First-principles data

Calculations on LaFe2P2 (lanthanum iron phosphide) (I4/mmm, #139) with PBEsol yield a calculated energy band gap of 0.0 eV. Experiment gives it a band gap of 0 eV (a metal, no gap).
Calculations on MnTe (manganese telluride) (P63/mmc, #194) with HSE06 yield a calculated smallest direct gap of 2.35 eV. When MnTe (NiAs type, P63/mmc) is measured, the smallest direct gap is 1.3 eV (approximate).
Calculations on MoTeO5 (C2, #5) with HSE06 yield a calculated smallest direct gap of 3.59 eV.
With r2SCANh, we obtain for AgMoO2(AsO4) (P212121) a ΔHf of -1.4 eV/atom.
With HSE06, we obtain for LiBC2 (Cmcm, #63) a calculated smallest direct gap of 1.32 eV.
Calculations on Ti2SnO6 (titanium tin oxide) (C2/c, #15) with r2SCAN, of the electrons alone, at long wavelengths yield an index of refraction (n) of 2.334 and a double refraction of 0.070.
Calculations on Na2Ti(BO3)2 (R-3) with r2SCAN yield a magnetic moment of 0.0 μB/atom.
Calculations on Y2Tl3O2 (yttrium thallium oxide) (P4/nmm, #129) with r2SCAN+rVV10, from the Fermi surface yield an average unscreened plasma frequency of 5.23 eV.
With isotropic Eliashberg theory in PBEsol, we obtain for A15 ReMo3 a superconducting Tc within the isotropic approximation to Eliashberg theory of 7.7 K. Experiment gives ReMo3 (Pm-3n) a superconducting temperature of 15 K (A15).
With PBEsol, Reuss's bound at 300 K, we obtain for L12 Al3Hf a BR (300 K, PBEsol) of 105 GPa.
With r2SCAN, at 300 K with vibrations, we obtain for ThPtSi (I41md) a vibrationally corrected r²SCAN volume at 300 K of 21.53 Å³ per atom.
With r2SCAN, we obtain for IrI2Cl (P-1, #2) a high-frequency dielectric constant of 6.32.
With r2SCAN+rVV10, we obtain for RbClF2 (I4/mcm, #140) a calculated energy band gap of 3.7 eV.
Calculations on LiGe2N3 (Cmc21) with r2SCAN+rVV10 yield a ΔHf of -0.5 eV/atom.
With r2SCAN+rVV10, we obtain for BiPtTe (P213) an integrated solar absorptance A_sol of an optically flat surface of 45 %, a negative of the ratio of the real to the imaginary part of the permittivity at 250 nm of 0.44 and a ratio of the second-largest to the largest principal plasma energy of 1.
With time-dependent r2SCAN, we obtain for Re2W3B4C3 (P3m1, #156) a main EELS peak energy (TDDFT) of 27.7 eV.
Calculations on h-RuZrP with r2SCAN yield an integrated solar absorptance A_sol of an optically flat surface of 47 %, a negative of the ratio of the real to the imaginary part of the permittivity at 450 nm of 0.00, a reflectivity R(λ = 450 nm) of 51 % and a 450 nm reflectivity contrast between light polarizations of 13 points.
With r2SCAN+rVV10, we obtain for NaSn2(AsO4)3 (R-3c) a ΔHf of -1.6 eV/atom.
With HSE06, we obtain for GaScSeS2 (Pmn21, #31) a calculated energy band gap of 2.8 eV.
Calculations on BiSI (P3m1) with a calculation of effective masses (r2SCAN on HSE06+D3's structure, without spin-orbit coupling) yield an average hole effective mass of 0.85 m_0, an electron density-of-states effective mass of 2.45 m_0, a m*e along the lightest axis of 1.16 m_0, an electron effective mass in the heaviest direction of 1.61 m_0, an energy of the next band above the CBM at the same k-point, relative to the CBM of 0.69 eV and a hole DOS mass of 3.71 m_0.
Calculations on Si17N21 (C2/m, #12) with r2SCAN yield an atomic volume of 11 Å³ per atom.
Calculations on Sn6As2P3S (Cmmm, #65) with r2SCAN yield a ΔHf of -0.1 eV/atom.
Calculations on RbK7ZnSn (P3m1) with r2SCAN yield a magnetic moment of 0.0 μB/atom.
Calculations on BeZnSn2As4 (I-4) with PET-OMAD, harmonic (on a structure that the potential relaxed and DFT didn't) yield a lowest Γ-point optical phonon frequency from a machine-learned potential (negative if imaginary) of 66 cm⁻¹, an ω_max(Γ) (MLIP, no LO-TO splitting) of 509 cm⁻¹, a lowest phonon frequency at cell-doubling wavevectors from a machine-learning potential (negative if imaginary) of 46 cm⁻¹, a MLIP minimum phonon frequency ω_min (negative if imaginary, otherwise 0) of 0 cm⁻¹, a highest phonon frequency from a machine-learned interatomic potential of 514 cm⁻¹ and a mean phonon frequency ⟨ω⟩ (MLIP) of 192 cm⁻¹.